Calculated properties

| compound | symmetry | case | functional | result | expt. |
|---|---|---|---|---|---|
| monoclinic Ge2Sn2TeSSe2 | Cm, No. 8 | under 0.5 GPa pressure | SCAN+rVV10 | calculated min. direct gap 0.581 eV | - |
| C$_{31}$H$_{19}$N$_{3}$ | Cc | - | HSE06+D3(BJ) | calculated min. direct gap 3.150 eV | - |
| CsTaSb$_{2}$O$_{8}$ | C2/m | - | LAK | calculated min. direct gap 3.261 eV | - |
| HfTi$_{2}$S$_{6}$ | C2/m | - | HSE06+D3(BJ) | calculated min. direct gap 1.081 eV | - |
| In$_{3}$Ga$_{2}$Sb$_{5}$ | I-4m2 | - | M06 | calculated min. direct gap 0.203 eV | - |
| C$_{26}$H$_{18}$Se$_{2}$ | P-1 | at p = 0.5 GPa | LDA | calculated min. direct gap 1.835 eV | - |
| YLuGe$_{2}$O$_{7}$ | C2 | - | mBJ | calculated min. direct gap 5.948 eV | - |
| A-type Y2O3 | P-3m1 | -3.6% uniaxial strain along [1-100] | PBEsol0 | calculated min. direct gap 6.629 eV | unstrained Y2O3 (Ia-3): optical gap = 5.61 eV (polycrystal, Tauc analysis of the UV absorption edge) |
| CI$_{4}$ | Fdd2 | - | v2-sregTM | calculated min. direct gap 1.350 eV | - |
| Mg$_{2}$ZnHgSSe$_{3}$ | Pm | at p = 1 GPa | r²SCAN | calculated min. direct gap 1.363 eV | - |
| NaLiWO4 | I-4 | - | PBEsol | calculated min. direct gap 5.167 eV | - |
| HfZrN$_{2}$O | I4mm | - | HSE06 | calculated min. direct gap 3.219 eV; G$_{VRH}$ 46.11 GPa; Young's modulus (Voigt–Reuss–Hill average) 126.8 GPa; elastic stiffness constant C$_{11}$ 212.8 GPa; elastic stiffness constant C$_{12}$ 139.1 GPa; elastic stiffness constant C$_{13}$ 132.5 GPa | - |
| Ga$_{6}$PAs$_{5}$ | C2 | - | HSE06 | calculated min. direct gap 1.496 eV; direction-averaged hole mass m$_{h}$ (harmonic mean) 0.149 m₀ | - |
| LiSc$_{2}$NbO$_{6}$ | P2$_{1}$/c | - | DSH | calculated min. direct gap 6.389 eV | - |
| C$_{5}$H$_{6}$N$_{4}$O | P2$_{1}$ | - | r²SCAN+D3(BJ) | calculated min. direct gap 2.364 eV | - |
| Sn$_{3}$Si$_{2}$GeN$_{8}$ | Cm | at p = 2.5 GPa | MVS | calculated min. direct gap 2.068 eV | - |
| MgPb$_{3}$Sn$_{2}$Se$_{6}$ | P3m1 | +1% axial strain in the [11-20] direction | HSE06 | calculated min. direct gap 0.391 eV | - |
| Sr$_{4}$Sn$_{3}$O$_{10}$ | I4/mmm | +1.6% biaxial strain parallel to (100) | HSE06 | calculated min. direct gap 3.726 eV | - |
| Fr$_{4}$MgP$_{2}$ | R-3m | - | TASK | calculated min. direct gap 2.176 eV | - |
| C$_{8}$H$_{8}$ClNO$_{6}$ | P-1 | at p = 4 GPa | r²SCAN+D3(BJ) | calculated min. direct gap 2.943 eV | - |
| MgY$_{2}$Se$_{4}$ | I-4 | at the lattice parameters of MgIn$_{2}$Se$_{4}$ | PBEsol0 | calculated min. direct gap 3.940 eV | - |
| BaSr$_{2}$Sc$_{2}$O$_{6}$ | I4/mmm | - | CAM-B3LYP+SOC | calculated min. direct gap 6.452 eV | - |
| Pb$_{2}$SiS$_{4}$ | P2$_{1}$/m | - | HSE06 | calculated min. direct gap 2.601 eV | - |
| AgAlSnS$_{4}$ | C2 | at the lattice parameters of AgAlGeS$_{4}$ | HSEsol | calculated min. direct gap 2.053 eV | - |